Mg8B5N10I (Imma): theory against experiment

Volume: calculated: DFT (r2SCAN) 14.72 Å³/atom | expt.: 14.76 Å³/atom (diffraction)